r2SCAN+rVV10 predicts that BN (Fmm2) ([010] axis strained by -3%, remaining dimensions unchanged) has a lowest optical phonon at the zone centre (negative if imaginary) of 759.1 cm⁻¹. GGA-PBEsol predicts that a sheet of SiS2 (on the lattice of GeS2) has an ionization potential of 5.8 eV. optB88-vdW gives ZnSiN2 (P-6m2) a density of states within about 0.2 eV of the Fermi level of 0.280 states/eV per atom and a mean Fermi velocity of 4.667 10⁵ m/s. GGA-PBE gives SiO2 (P6322) (biaxial ε_∥ = -1.2%, (0001) plane) a lattice constant a of 5.050 Å, a lattice constant c of 8.652 Å, a density of 2.089 g/cm³, a mean distance to the nearest neighbour of 1.620 Å, a shortest distance from O to its first shell of neighbours of 1.615 Å and a longest distance from O to its first shell of neighbours of 1.624 Å. When unstrained SiO2 (hexagonal quartz-like) is measured, the density is 2.65 g/cm³. When unstrained SiO2 (β-tridymite (intermediate), P6322) is measured, a = 5.01 Å. GGA-PBEsol predicts that ordered Ba0.75Sr0.25Si2 (Cmmm) (biaxial ε_∥ = +0.8%, (001) plane) has a density of states within about 0.4 eV of the Fermi level of 0.511 states/eV per atom, an energy relative to the unstrained cell of 0.932 meV/atom and a mean in-plane stress, positive in tension of 0.707 GPa. GGA-PBEsol gives Ti2Hf2C3N (R3m) an energy of formation of -1.3 eV per atom. MACE-MPA-0 (machine-learned potential) predicts that SnTiPb2O6 (Pmm2) (pressure: 2 GPa) has a volume of 13 Å³ per atom. GGA-PBEsol predicts that ZrN (P63/mmc) (uniaxial strain ε = +1% along [0001]) (remark: without LO-TO splitting) has a top optical phonon of 448 cm⁻¹. LAK gives AlCo (R-3m) (biaxial ε_∥ = +1%, (0001) plane) a density of states within about 0.2 eV of the Fermi level of 0.499 states/eV per atom, a mean Fermi velocity of 4.648 10⁵ m/s, a spin polarisation near the Fermi level of -44.51 % and a largest spin moment on one atom of 1.569 μB. PET-OMat-S (machine-learned potential) gives AuAgKCsCl6 (P42/mmc) (remark: without LO-TO splitting) a top optical phonon of 248 cm⁻¹. r²SCAN predicts that InSb (P4/nmm) (remark: doubtful) has a density of states within about 0.2 eV of the Fermi level of 0.456 states/eV per atom and a mean Fermi velocity of 8.326 10⁵ m/s. PBE+D3(BJ) predicts that AlLiSe2 (R3m) has a calculated band gap of 0.8 eV. Measurements on AlLiSe2 (Pna21) find a band gap of 3.6 eV (powder, optical band gap).